Calculated properties

We ran PET-OMat-S (machine-learned potential) on orthorhombic OsMnO₄ [#65] (remark: doubtful: it relaxed to a cell whose proportions differ from the given one's by over 8%) and found that its bulk modulus is 122 GPa. We ran MACE-MPA-0 (machine-learned potential) on ZrN [P63/mmc] and found that its lowest zone-center optical phonon frequency (negative if imaginary) is 171.9 cm-1. When orthorhombic VSe [#63] is calculated with PET-OMat-S (machine-learned potential) (remark: doubtful: it relaxed to a cell whose proportions differ from the given one's by over 8%), the mean atomic volume is 17.9 A^3/atom. When VSe (P63/mmc) is measured, the volume is 16.59 Å³/atom (diffraction). When L12 MgAg₃ is calculated with EAM (force field), the bulk modulus is 84 GPa.